- Pd-Ni-Ag-In compound PdNiAgIn2 [P3m1]: DFT (PBEsol) volume 17.7 Å^3/atom
- GdBi2O4Cl [P4/mmm], Sn_Bi, biaxial ε∥ = -3% on (001), 25% Sn: hybrid DFT (HSE06) (remark: doubtful: the run may have ended in a false, metastable or unconverged electronic or spin state) calculated width of the largest electronic gap close to EF 0.791 eV, calculated gap between the highest occupied and lowest unoccupied levels 0.000 eV, total spin moment ms of the cell 13.89 μ_B [experiment: undoped GdBi2O4Cl (P4/mmm): band gap 2.34 eV (powder, diffuse reflectance)]
- InGa3P2As2 [Cm]: B3LYP (remark: doubtful: it includes the strain energy of another functional's geometry) energy of mixing ΔE_mix (reference states: In2PAs and Ga2PAs, both in space group Pmc21) 24.63 meV atom⁻¹
- Sc-Fe-Co compound Sc4FeCo3, (100) film, ~9 Å slab cut parallel to the {110} planes of the cubic parent structure: DFT (r2SCAN) (remark: doubtful) work function φ 3.97 eV
- Ag-Al compound Ag5Al, (10-10) film, approximately 9 Å in thickness, {11-20}-oriented with respect to the parent hexagonal axes: DFT (PBEsol) (remark: doubtful) density of states within about 0.2 eV of the Fermi energy 0.379 states/eV per atom
- Sc-Zr-Ru compound Sc4ZrRu5 [P4/mmm]: v2-sregTM density of states within about 0.2 eV of the Fermi energy 0.701 states/eV per atom
- cadmium mercury selenide (Cd6HgSe7) [R3m], Zn_Cd (site 4 of 6), substitution level 1/18: DFT-LDA (remark: doubtful: it includes the strain energy of another functional's geometry) substitution energy E_sub -0.16 eV
- LuSc3H4O4Se4 [Cm]: mBJ effective mass of electrons 1.16 m0
- CrCo4 [C2/m], neutral Cr-on-Co antisite, 30-atom cell: DFT (r2SCAN) (remark: doubtful: the cells may be in different spin or electronic states, so their differences needn't come from the stated change) average nearest-neighbor outward relaxation at the defect site 0.029 Å, maximum atomic displacement in the host lattice 0.054 Å
- cesium sodium zinc sulfide (CsNaZnS2) [C2/c], (001) face, 8.2 Å slab: hybrid DFT (HSE06) surface formation energy 0.31 J m-2
- ZrMo4 [I4/m], (100) surface, 14.3 Å film: DFT (r2SCAN) calculated E_gap 0.00 eV
- CaV2O6 [C2/m], C substituting for O (site 3 of 3), 1 in 18: DFT (PBEsol) (remark: doubtful: differences from other cells or methods may come from unequal k-meshes, smearings or other settings) maximum atom-resolved spin moment 0.663 μ_B
- Nb-Cu-Al compound Nb2Cu3Al [P6_3/mmc]: DFT (PBEsol) formation enthalpy -0.12 eV atom⁻¹
- magnesium hafnium nitride (MgHfN2) [I4_1/amd], Au_Mg, substitution level 1/8: DFT (r2SCAN) (remark: doubtful: the moment doesn't fit the electron count, so bands are partly filled on this k-mesh) total spin moment ms of the cell 0.872 μ_B, maximum atom-resolved spin moment 0.315 μ_B
- Rh-In compound RhIn2 [Fm-3m], (110) face, 11.1 Å slab: hybrid DFT (HSE06) (remark: doubtful: it includes the strain energy of another functional's geometry) surface formation energy 0.99 J m-2
- V-Mo compound V5Mo2, (100) film, around 9 Å thick, {332} surface in the parent cubic setting, substitutional Cr on the outermost V sites: DFT (r2SCAN) density of states within about 0.2 eV of the Fermi energy 0.922 states/eV per atom